Formula; Space group; Case; Method; Remark; Calculated smallest direct gap [eV]; experiment
spinel lithium zinc niobate; -; +1% isotropic strain within the (100) plane; PBE0@PBE; -; 5.736; -
ordered In0.75Ga0.125Al0.125N; Pm; 9 GPa; HSE06@PBE; -; 1.136; -
YScAlN3; P2/c; -; DFT-PBEsol; -; 0.291; -
sodium bismuth titanate (NaBiTi2O6); P4/mmm; -; PBE+U; -; 2.647; Bi0.5Na0.5TiO3 (rhombohedral perovskite, R3c): band gap 3.07 eV (powder, UV-vis absorption)
Ga4Al2P3As3; P3m1; -; PBEsol0; -; 2.261; -
ScGe2NbO6; Amm2; (001) plane strained biaxially by -3%, remaining dimensions unchanged; DFT-PBEsol; -; 2.781; -
Sc3In2AlN6; P3m1; -; B3LYP; -; 3.014; -
ScGe2SbTe5; P3m1; 2 GPa; hybrid DFT (HSE06); doubtful: the step to a band edge, which was taken from another method's bands, may not hold here; 0.503; -
ZrHfSiO6; P2; -; DFT (r2SCAN); -; 5.352; -
YAlO3; R-3c; +1.5% uniaxial strain along [0001]; HSE06@PBE; -; 7.109; -
germanium monosulfide (GeS); F-43m; -; PW91; doubtful: the gap is so narrow that the bands may be crossed or inverted; 0.922; GeS (Pnma): smallest direct gap 1.6 eV (single crystal, room-temperature absorption)
zinc-blende indium phosphide; -; -; GW (G0W0 from PBE); -; 1.023; band gap 1.34 eV (zincblende, 300 K, direct)